Simulation summary

| Compound | Space group | Theory | Result | expt. |
|---|---|---|---|---|
| TmEr3Li4S8 | R-3m, rhombohedral | DFT-r2SCAN | hole eff. mass (ab plane) 2.1 m0; hole effective mass along the c axis 0.45 m0 | - |
| NpTiI6 | P-31m | r2SCAN+U+rVV10 | m*_DOS (electrons) 5.7 m0; electron effective density of states (Nc) at room temperature 3.4e+20 cm^-3; E(next same-spin CB) − E(lowest CB) 0.00 eV; ΔE from CBM to opposite-spin CBM 0.56 eV; valence-band hole effective mass 2.1 m0; m_dh* 2.9 m0 | - |
| InPt6Hf | P4/mmm, tetragonal | DFT-r2SCAN | density of states at the Fermi level with spin-orbit coupling 0.50 per eV per atom | - |
| Sn2In4Mg3 | C2/c, monoclinic | DFT-r2SCAN | g(E_F) 0.38 per eV per atom | - |
| KTaBr3Cl3 | R3m | r2SCAN+rVV10 | centroid of the occupied Cl 3p PDOS (E_VBM = 0) -2.45 eV | - |
| SrCd2Br6·8H2O | P2_12_12, orthorhombic | r2SCAN+rVV10 | V/N 13 Å^3/atom | volume = 13.69 Å³/atom (293 K, diffraction) |
| InYCa | P6_3/mmc, hexagonal | DFT-r2SCAN | V_zz(In) 3.24 ×10²¹ V/m²; electric field gradient asymmetry η at the indium nucleus 0.00; modulus of the indium nuclear quadrupole coupling e²Qq/h 60.5 MHz; highest In NQR frequency 10.1 MHz | - |
| Ba2Ir4In13 | Cmc21 | DFT-r2SCAN | reflectance (λ = 450 nm) 50 %; reflectance (λ = 550 nm) 52 %; reflectance (λ = 633 nm) 53 %; reflectance (λ = 650 nm) 54 % | - |
| NiTa4P | P4/mcc, tetragonal | DFT-r2SCAN | modulus of the nickel nuclear quadrupole coupling e²Qq/h 16.4 MHz; highest Ni NQR frequency 8.20 MHz; V_zz(P) 7.15 ×10²¹ V/m²; electric field gradient asymmetry η at the phosphorus nucleus 0.00 | - |
| Ag4SO4Te | P2_13, cubic | DFT-r2SCAN | elastic stiffness constant C11 67.2 GPa; elastic stiffness constant C12 32.2 GPa; elastic stiffness constant C44 15.0 GPa | - |
| Ni4YSb2 | P4_2/mnm, tetragonal | DFT-r2SCAN | formation enthalpy -0.4 eV atom⁻¹ | - |
| CuYSrTe2S | Cmcm, orthorhombic | r2SCAN+rVV10 | average Bader charge of Sr 1.50 e; average Bader charge of Y 1.89 e; average Bader charge of Cu 0.26 e; average Bader charge of Te -1.17 e; average Bader charge of S -1.31 e | - |
| Zr3Se4 | Cmmm, orthorhombic | DFT-r2SCAN | ε_2^inter(0.5 eV) 23; ε_2^inter(0.75 eV) 20; ε_2^inter(1 eV) 38; ε_2^inter(1.25 eV) 17; ε_2^inter(1.5 eV) 8.8; ε_2^inter(2 eV) 4.0 | - |
| Au2MnCl8 | C2/c, monoclinic | r2SCAN+U+rVV10 | number of 3d electrons per manganese atom in filled states 5.2; centroid of the occupied Mn 3d PDOS (E_VBM = 0) -2.70 eV; number of 5d electrons per gold atom in filled states 9.0; centroid of the occupied Au 5d PDOS (E_VBM = 0) -3.99 eV; number of 3p electrons per chlorine atom in filled states 5.4; centroid of the occupied Cl 3p PDOS (E_VBM = 0) -2.27 eV | - |
| PbCs2Cl4 | I4/mmm, tetragonal | r2SCAN+rVV10 shifted to the HSE06 gap | direct absorption edge (α = 1 μm⁻¹) 3.29 eV; theoretical optical absorption onset relative to E_g 0.00 eV; direct absorption edge (α = 10 μm⁻¹) 4.03 eV; coefficient of direct absorption for 589 nm light 0.00 per μm; η_max of an ideal 0.5 μm thick solar cell (direct transitions only) 2.3 % | - |
| Ag2Sr3Ge4 | C2/m, monoclinic | DFT-r2SCAN | wavelength of the reflectance dip 700 nm; reflectance R(λ_dip) 40 % | - |
| InAgAu2 | I4/mmm, tetragonal | DFT-r2SCAN | worst-axis ρ_0λ 9.52 ×10⁻¹⁶ Ω m² | - |
| Al3Cr4V2C3 | C2/c, monoclinic | DFT-r2SCAN | ω_p 2.06 eV; √⟨v_F²⟩ 1.74 ×10⁵ m/s; resistivity–mean free path product (ρλ) 23.4 ×10⁻¹⁶ Ω m²; minimum plasma frequency 0.85 eV; maximum plasma energy ħω_p 2.52 eV; ρλ along the most favorable axis 16.3 ×10⁻¹⁶ Ω m² | - |
| silver disilicate | P2_1, monoclinic | r2SCAN shifted to the HSE06 gap | theoretical optical absorption onset relative to E_g 0.83 eV; direct absorption edge (α = 10 μm⁻¹) 3.39 eV; coefficient of direct absorption for 589 nm light 0.41 per μm; η_max of an ideal 0.5 μm thick solar cell (direct transitions only) 11.1 % | - |
| AuZnO2 | R-3m, rhombohedral | DFT-r2SCAN | L* (CIELAB colour) 54; colour parameter a* 39; CIE b* 28; C* (CIELAB color) 48 | - |
| Rb5SI2Br | Cmcm, orthorhombic | r2SCAN+rVV10 | number of 4p electrons per rubidium atom in filled states 6.0; centroid of the occupied Rb 4p PDOS (E_VBM = 0) -11.05 eV; number of 3p electrons per sulfur atom in filled states 5.4; centroid of the occupied S 3p PDOS (E_VBM = 0) -0.16 eV; number of 5p electrons per iodine atom in filled states 5.7; centroid of the occupied I 5p PDOS (E_VBM = 0) -2.36 eV | - |
| Rh5Y2P2 | P4/mmm, tetragonal | DFT-r2SCAN | ε_2^inter(3 eV) 12; ε_2^inter(5 eV) 6.8 | - |
| Pt8La2Sb | Amm2, orthorhombic | DFT-r2SCAN | average Bader charge of La 1.77 e; average Bader charge of Pt -0.52 e; average Bader charge of Sb 0.62 e | - |
| Ga4CoMg | Pmma, orthorhombic | DFT-r2SCAN | elastic stiffness constant C44 41.7 GPa; elastic stiffness constant C55 50.6 GPa; elastic stiffness constant C66 54.7 GPa | - |
| K2C2 | I41/acd | DFT-r2SCAN | valence-band separation E_v1 − E_v2 0.00 eV | - |
| BP2H5 | P1 | r2SCAN+rVV10 | average electron effective mass 0.99 m0 | - |
| Zn4TiMg | Pmmm, orthorhombic | DFT-r2SCAN | modulus of the titanium nuclear quadrupole coupling e²Qq/h 24.4 MHz; highest Ti NQR frequency 5.23 MHz | - |
| Y2Pt3ZnAl4 | P-4m2 | DFT-r2SCAN | ε_2^inter(0.5 eV) 87; ε_2^inter(0.75 eV) 44; ε_2^inter(1 eV) 32; ε_2^inter(1.25 eV) 22; ε_2^inter(1.5 eV) 23; ε_2^inter(2 eV) 10 | - |
| Li3FeVP2O10H2 | P1, triclinic | r2SCAN+U | average electron effective mass 33.00 m0 | - |
| ScFe2Si2 | Pbcm | r2SCAN shifted to the HSE06 gap | theoretical optical absorption onset relative to E_g 0.26 eV; direct absorption edge (α = 10 μm⁻¹) 0.59 eV; coefficient of direct absorption for 589 nm light 72 per μm; η_max of an ideal 0.5 μm thick solar cell (direct transitions only) 0.3 % | - |
| Fe3Ni5 | Cmmm | DFT-r2SCAN | ε_2^inter(0.5 eV) 32; ε_2^inter(0.75 eV) 32; ε_2^inter(1 eV) 26; ε_2^inter(1.25 eV) 27; ε_2^inter(1.5 eV) 31; ε_2^inter(2 eV) 27 | - |
| Sn2FeY2 | C2/m, monoclinic | DFT-r2SCAN | total magnetic moment per atom 0.0 Bohr magnetons per atom | - |